With r²SCAN, we obtain for monoclinic SnSi7GeC (space group No. 8) a mean nearest-neighbour (NN) separation for silicon of 2.240 angstrom and a mean nearest-neighbour (NN) separation for germanium of 2.377 angstrom.
With r²SCAN, we obtain for a film, in (001) orientation, of CaIn2Ir4Sn4 (~14 Å thick, indexed on the ordered crystal's axes, outermost Sn replaced by Ge) a work function φ of 4.94 eV.
Experiment gives ScFeGe (hexagonal Fe2P-type, P-62m) an ordered moment of 0.53 μB (single crystal, for Fe, 4 K, single-crystal neutron diffraction). Calculations on tetragonal ScFeGe (space group No. 139) with vdW-DF yield a density of states N(E) averaged over approximately E_F ± 0.2 eV of 0.439 states/eV per atom, a spin polarization around the Fermi energy of -21.95 % and a largest atomic spin magnetic moment of 0.330 μ_B.
Calculations on a tetragonal W2Mo(110) slab (space group No. 139) (d_slab = 11.1 Å) with r²SCAN+SOC yield a density of states N(E) averaged over approximately E_F ± 0.2 eV of 0.690 states/eV per atom.
Calculations on the (010) surface of SrAg2InGa (space group Imm2) (8.9 Å film) with r²SCAN+SOC (remark: doubtful) yield a density of states N(E) averaged over approximately E_F ± 0.2 eV of 0.359 states/eV per atom.
Calculations on In5AlAs2Sb4 (space group Pm) with r²SCAN yield a length of lattice vector a of 7.759 angstrom, a unit-cell parameter b of 4.487 angstrom and a length of lattice vector c of 10.98 angstrom.
With rev-vdW-DF2, we obtain for a neutral sulfur vacancy (site 4 of 5) in trigonal ZrSn3S5Se3 (space group No. 156) (36-atom supercell, referenced to the pure elements) (remark: doubtful: it includes the strain energy of another functional's geometry) an E_f of 1.44 eV.
With r²SCAN, we obtain for a neutral copper antisite on the magnesium site in trigonal Mg3Y3Au2Cu (space group No. 157) (27-atom host supercell) an average outward relaxation of the first-neighbor shell around the defect of -0.067 angstrom and a max. displacement of host atoms of 0.157 angstrom.
With GGA-PBEsol, we obtain for neutral interstitial rhodium in monoclinic Mg2RhAl4Ge2 (space group No. 12) (36-atom host supercell) a max. displacement of host atoms of 0.103 angstrom.
Calculations on tetragonal Y2Ni3TiGe4 (space group No. 115) with r²SCAN yield a length of lattice vector a of 4.016 angstrom and a length of lattice vector c of 10.30 angstrom.
Calculations on chalcopyrite CuBS2 with MACE-MPA-0 (machine-learned potential) yield a c44 of 57.71 GPa, an isotropic Poisson ratio (VRH) of 0.307, a polycrystalline longitudinal sound velocity of 6.511 km/s, a transverse elastic wave velocity in the polycrystal of 3.436 km/s and an elastic Debye temperature θ_D of 471.1 K.
With r²SCAN+rVV10, we obtain for a cobalt-on-niobium substitution in trigonal Mg3Nb6O11 (space group No. 164) (1 in every 12 substituted) a net spin magnetisation per cell of 2 μ_B and a largest atomic spin magnetic moment of 2.055 μ_B.
With LDA, we obtain for trigonal tungsten semicarbide (W2C) (space group No. 162) a density of states N(E) averaged over approximately E_F ± 0.4 eV of 0.556 states/eV per atom.
With r²SCAN, we obtain for the (110) surface of Sc5As4Se (space group I4/m) (12.1 Å film) an E_surf of 1.21 J m-2.
Calculations on a neutral oxygen vacancy (3-fold site) in monoclinic Rb2Na2ThO4 (space group No. 12) (27-atom supercell, referenced to the pure elements) with r²SCAN+D3(BJ) yield an E_f of 6.06 eV.
With HSE, we obtain for orthorhombic CsRbAu2O2 (space group No. 71) a G_VRH of 10.27 GPa, a Hill-averaged Young's modulus of 27.15 GPa, an energy of mixing ΔE_mix (reference states: RbAuO and CsAuO, both in space group I4/mmm) of 5.445 meV atom⁻¹, an isotropic Poisson ratio (VRH) of 0.322, a polycrystalline longitudinal sound velocity of 2.401 km/s and a transverse elastic wave velocity in the polycrystal of 1.229 km/s.